First-principles data

Crystal & Symmetry & System & Theory & Remark & Result & measured \\
\hline
Al$_{5}$As$_{4}$LiS$_{2}$ & Pmc2$_{1}$ & germanium incorporated on the arsenic sublattice (Ge$_{\mathrm{As}}$) & r2SCAN+rVV10, against HSE06's band edges & - & depth of the impurity acceptor level above the top of the valence band 0.40 eV; distance of the deepest charge transition level from the closer band edge 0.40 eV & - \\
ordered Hf$_{0.25}$Ti$_{0.75}$N & Cmmm & - & DFT (r2SCAN) & - & G 189 GPa; Young's modulus 464 GPa & - \\
Cl$_{2}$Fe$_{3}$MnSe$_{2}$Si & P3m1 & - & DFT (r2SCAN) & - & formation energy -0.68 eV atom⁻¹ & - \\
Al$_{3}$Mo$_{23}$Rh$_{4}$ & P4/nmm & - & DFT (r2SCAN) & - & volumetric mass density 9.84 g/cm^3; energy above the convex hull of competing phases 49 meV/atom; E$_{coh}$ 5.60 eV atom⁻¹; density of states at the Fermi level 0.58 per eV per atom & - \\
Na8Ta2WSe12 & Cc & (310) surface & r2SCAN+rVV10 & - & γ$_{surf}$ 0.28 J m-2 & - \\
BBi$_{18}$In$_{5}$Zr$_{30}$ & P$\bar{3}$1m & - & DFT (r2SCAN) & - & volumetric mass density 9.53 g/cm^3; energy above the convex hull of competing phases 12 meV/atom; E$_{coh}$ 4.74 eV atom⁻¹; density of states at the Fermi level 0.39 per eV per atom & - \\
Ti2V2C3 & C2/m & (201) surface & DFT (r2SCAN) & - & γ$_{surf}$ 2.52 J m-2 & - \\
AlSbO$_{4}$ (aluminum antimonate) & I4$_{1}$md & (310) face & r2SCAN+rVV10 & may be polar & γ$_{surf}$ 1.93 J m-2 & - \\
CaO$_{2}$Pd & P4/mmm & - & hybrid DFT (HSE06) & - & computed band-gap energy 0.00 eV & - \\
Al$_{2}$BeO$_{8}$Si$_{2}$ & I4$_{1}$/acd & - & DFT (r2SCAN) & - & volumetric mass density 3.64 g/cm^3; energy above the convex hull of competing phases 40 meV/atom; E$_{coh}$ 6.41 eV atom⁻¹ & - \\
BaS$_{4}$Ta$_{2}$ & Pbcm & - & r2SCAN+rVV10 & - & formation energy -1.64 eV atom⁻¹ & - \\
Al$_{4}$Ba$_{6}$Mg$_{19}$ & Immm & - & DFT (r2SCAN) & - & bulk modulus 30 GPa & - \\
O$_{5}$TaV & Pnma & - & DFT (r2SCAN) & - & mean atomic volume 14.3 A^3/atom & volume = 16.19 Å³/atom (diffraction) \\
Ca5Sb3 & P63/mcm & - & DFT (r2SCAN) & - & mean atomic volume 31.0 A^3/atom & volume = 31.02 Å³/atom (diffraction) \\
BeCd$_{2}$MgS$_{4}$ & I$\bar{4}$ & (103) face & r2SCAN+rVV10 & - & γ$_{surf}$ 0.81 J m-2 & - \\
Y2MgNiO6 & P21/m & (121) surface & r2SCAN+U & - & anion-site hydrogen adsorption energy ΔE$_{ads}$ -2.76 eV & - \\